## BaZrO3 (I4/mcm)
r2SCAN results
remark: doubtful; without LO-TO splitting
highest optical phonon frequency at Γ: 800 cm^-1
experiment: BaZrO3 (cubic perovskite, Pm-3m): highest zone-centre phonon = 516 cm⁻¹ (single crystal, infrared reflectivity with Kramers-Kronig analysis)

## tantalum monoxide (TaO) (R-3m, #166), at 16 GPa
LDA results
remark: without LO-TO splitting
highest optical phonon frequency at Γ: 431 cm^-1